Computed values

Calculations on the barium palladium selenide BaPdSe3 in P63/mmc, #194 with r²SCAN yield a volume of 26.2 Å^3/atom.
With PBEsol, we obtain for YSc4Pt5 in P4/mmm a volume of 18.0 Å^3/atom.
Calculations on Co2Ag3Ni3 in Amm2 with PBEsol yield a volume of 12.8 Å^3/atom.
Calculations on Pb2Cd3Se4Te in R3m, #160 with BEEF-vdW yield a volume of 36.0 Å^3/atom.
With r²SCAN+D3(BJ), we obtain for C6H8I4Hg2N2 in P-1 (at 2 GPa) a volume of 15.6 Å^3/atom.
Calculations on Co2Pt in Cm with EAM (force field) yield a volume of 12.1 Å^3/atom.
With r²SCAN, we obtain for ordered Ba2SiN2BrI0.5Cl0.5 in P1, #1 a volume of 28.4 Å^3/atom.
Calculations on the zirconium chromium antimonide Zr6CrSb2 in P-62m, #189 with PET-OMat-S (machine-learned potential) yield a volume of 21.6 Å^3/atom.
Calculations on FeCo2Pt4Ni intermetallic in P2/m, #10 (+0.5% biaxial strain in the (100) plane) with PBEsol yield a volume of 13.1 Å^3/atom.
With GFN1-xTB (tight binding), we obtain for B2PAs in I-42d a volume of 12.5 Å^3/atom.
With PBEsol, we obtain for BiLuC3N6 in R3, #146 (-1% biaxial strain in the (0001) plane) a volume of 16.1 Å^3/atom.
With LDA, we obtain for BNH5I in Cmc21, #36 a volume of 11.0 Å^3/atom.
With PBEsol, we obtain for ZnAsP in I212121, #24 a volume of 19.4 Å^3/atom.
With LAK, we obtain for the magnesium tin selenide MgSn4Se5 in I4/m, #87 a volume of 28.9 Å^3/atom.
With rVV10, we obtain for C30H10F6N2O4S2 in P21/c, #14 a volume of 10.8 Å^3/atom. As measured, it has a volume of 11.15 Å³/atom (296 K, diffraction).
Calculations on the copper scandium fluoride CuScF4 in P-43m, #215 (at 4 GPa) with r²SCAN yield a volume of 14.9 Å^3/atom.
Calculations on ordered RbKZnSi0.5Ge0.5 in Cm, #8 (Cm order with 67% unlike pairs) with r²SCAN yield a volume of 32.6 Å^3/atom.
Calculations on MgPd5Al2 in I4/mmm with PBEsol yield a volume of 14.5 Å^3/atom.
Calculations on SC16 GaAs in Pa-3 (-4.5% uniaxial strain along [111]) with HSE06 yield a volume of 20.6 Å^3/atom. In experiments on unstrained GaAs (F-43m), the volume is 22.59 Å³/atom (diffraction).
With LDA, we obtain for O'3-NiNaO2 (-0.75% biaxial strain in the (001) plane) a volume of 9.2 Å^3/atom. Experimentally, unstrained NiNaO2 (C2/m) has a volume of 9.98 Å³/atom (diffraction).
With r²SCAN, we obtain for V3Co7 intermetallic in C2/m, #12 (+0.5% biaxial strain in the (100) plane) a volume of 10.8 Å^3/atom.
Calculations on Ag2BeGeS4 in I-4, #82 with PET-OMat-S (machine-learned potential) yield a volume of 20.2 Å^3/atom.
With r²SCAN, we obtain for the cadmium aluminum bismuth oxide Cd2AlBiO6 in R3, #146 a volume of 11.8 Å^3/atom.
Calculations on Sn3Pb3S2Se4 in P-3m1, #164 with PBE0 yield a volume of 27.2 Å^3/atom.